* kesterite Ag<sub>2</sub>ZnSiSe<sub>4</sub>: HSE06 computed band gap E<sub>g</sub> 1.97 eV
* AgCuGa2SeSTe2 in P1: BEEF-vdW (remark: doubtful: the gap is so narrow that the bands may be inverted) effective mass of electrons 0.04 mₑ
* CaIn2S3O in Cm, on the lattice of CaBi2S3O: HSE06 computed band gap E<sub>g</sub> 2.31 eV
* germanium(II) telluride in Cmc2<sub>1</sub>, orthorhombic, using the SiTe cell parameters: SG4 DOS within ~0.2 eV of E<sub>F</sub> 0.215 states/eV per atom, Fermi velocity averaged over the Fermi surface 3.256 10⁵ m/s
* gallium indium nitride (Ga<sub>5</sub>In<sub>3</sub>N<sub>8</sub>) in P3m1, trigonal: r²SCAN enthalpy of formation -0.37 eV atom⁻¹
* MgPt<sub>2</sub>Zn<sub>3</sub> intermetallic in P6/mmm, hexagonal: GGA-PBEsol DOS within ~0.2 eV of E<sub>F</sub> 0.321 states/eV per atom, G<sub>VRH</sub> 42.78 GPa, polycrystalline Young's modulus (Hill) 115.8 GPa, second-order elastic constant C<sub>11</sub> 159.3 GPa, second-order elastic constant C<sub>12</sub> 110.6 GPa, second-order elastic constant C<sub>13</sub> 94.33 GPa
* Si<sub>2</sub>Te in Cmcm, orthorhombic, under an applied pressure of 2 GPa: rVV10 minimum optical phonon frequency ω<sub>min</sub> at the Γ point (imaginary modes negative) 32.43 cm-1
* Na2Ni3Se4 in Fmmm: GGA-PBEsol Debye temperature (elastic) 181.2 K
* HfRuCoAl in F-43m: PBEsol+DMFT largest paramagnetic-state d-shell local moment at long times 0.034 Bohr magnetons, largest unscreened (instantaneous) d-shell local moment 1.400 Bohr magnetons, quasiparticle mass enhancement 1.230
* Mn6N in P-31m, -0.8% biaxial strain in the (0001) plane: r²SCAN DOS within ~0.2 eV of E<sub>F</sub> 1.008 states/eV per atom, E<sub>strain</sub> 2.124 meV per atom, average in-plane stress (tensile positive) -4.401 GPa
* Sr2MnO4 in I4/mmm: HSE06 (remark: not the ground state) computed band gap E<sub>g</sub> 1.19 eV
* Y<sub>2</sub>NiZn intermetallic in P4/mmm, tetragonal: PBEsol+DMFT largest paramagnetic-state d-shell local moment at long times 0.065 Bohr magnetons, largest unscreened (instantaneous) d-shell local moment 1.017 Bohr magnetons, quasiparticle mass enhancement 1.101
* CaSiSeO6 in P312: r²SCAN static dielectric constant κ 9.2
* ScPdCdZn intermetallic in F-43m, cubic: mBEEF DOS within ~0.2 eV of E<sub>F</sub> 0.528 states/eV per atom, Fermi velocity averaged over the Fermi surface 6.014 10⁵ m/s
* YMo<sub>5</sub> intermetallic in P4/mmm, tetragonal, using the ScMo<sub>5</sub> cell parameters: r²SCAN phonon-limited in-plane resistivity ρ<sub>ab</sub> at 300 K 10.38 micro-ohm cm, phonon-limited resistivity along the c axis at 300 K 23.26 micro-ohm cm, electron-phonon coupling strength λ 0.440, conduction-electron mean free path at 300 K 7.407 nm
* Cd2GeSe4 in I-42m, +2.4% biaxial strain in the (001) plane: r²SCAN minimum optical phonon frequency ω<sub>min</sub> at the Γ point (imaginary modes negative) 50.22 cm-1, orientationally averaged electronic relative permittivity ε<sub>r</sub>,∞ 6.093, static refractive index n(0) averaged over directions 2.468
* In2GaNSb2 in P3m1, +3% biaxial strain in the (11-20) plane, other dimensions held: r²SCAN (remark: doubtful: the average over energy may be far from the value at the Fermi level itself, and can even change the other way) DOS within ~0.2 eV of E<sub>F</sub> 0.194 states/eV per atom
* MnCo intermetallic in Pmma, orthorhombic, +0.5% (001) biaxial strain: PET-OMat-S (machine-learned potential) (remark: without LO-TO splitting) highest phonon wavenumber at q = 0 (without LO–TO splitting) 282 cm-1
* lithium tantalum bismuth oxide (Li<sub>2</sub>TaBiO<sub>6</sub>) in R3, rhombohedral, +0.5% (0001) biaxial strain: M06-HF computed band gap E<sub>g</sub> 9.26 eV
* Au<sub>2</sub>AgGa<sub>2</sub> intermetallic in P-3m1, trigonal: HSE06 (remark: doubtful: it relaxed to a cell whose proportions differ from the given one's by over 8%) minimum optical phonon frequency ω<sub>min</sub> at the Γ point (imaginary modes negative) 61.22 cm-1
* Sc4Ru in I4/m: GGA-PBEsol enthalpy of formation -0.27 eV atom⁻¹
* Fr<sub>2</sub>In<sub>2</sub>I<sub>3</sub>Br in Pm, monoclinic: GGA-PBEsol mean In–neighbor distance (6 nearest neighbors) 3.441 Å
* indium orthophosphate in I-4, tetragonal: HSE06 enthalpy of formation -2.12 eV atom⁻¹
* HfPbSe<sub>3</sub>Te in P3m1, trigonal: rVV10 bulk modulus B 32 GPa
* MoGeC<sub>2</sub> in P3m1, trigonal: MACE-MPA-0 (machine-learned potential) (remark: without LO-TO splitting) highest phonon wavenumber at q = 0 (without LO–TO splitting) 655 cm-1
* Ga<sub>3</sub>BP<sub>3</sub>As in Amm2, orthorhombic: HSE06 computed band gap E<sub>g</sub> 1.54 eV
* SrPt5 in P6/mmm: HSE06 DOS within ~0.2 eV of E<sub>F</sub> 0.469 states/eV per atom
* rubidium potassium sulfide (RbKS<sub>5</sub>) in Cm, monoclinic: r²SCAN lattice parameter along the a axis 9.147 Å, length of lattice vector b 8.762 Å, unit-cell parameter c 6.460 Å, calculated density 2.170 g cm⁻³, average nearest-neighbor distance 2.404 Å, β angle of the conventional unit cell 122.6 °
* indium aluminum nitride (InAl<sub>4</sub>N<sub>5</sub>) in R-3m, rhombohedral, under an applied pressure of 12 GPa: vdW-DF computed minimum direct band gap 3.828 eV [experimental value: Al0.8In0.2N (alloy, P63mc): band gap 4.44 eV (film, in the basal plane, 300 K, spectroscopic ellipsometry)]
* Ti3CuB4 in Pmmm, No. 47: GGA-PBEsol minimum optical phonon frequency ω<sub>min</sub> at the Γ point (imaginary modes negative) 182.7 cm-1, electron-phonon coupling strength λ 0.338, conduction-electron mean free path at 300 K 10.12 nm
* titanium tin selenide (TiSn<sub>2</sub>Se<sub>6</sub>) in P-31m, trigonal, using the TiSn<sub>2</sub>S<sub>6</sub> cell parameters: LDA minimum optical phonon frequency ω<sub>min</sub> at the Γ point (imaginary modes negative) -34.30 cm-1
* MgLaNi<sub>2</sub>Ga<sub>2</sub> intermetallic in C2/m, monoclinic: GGA-PBEsol DOS within ~0.4 eV of E<sub>F</sub> 0.646 states/eV per atom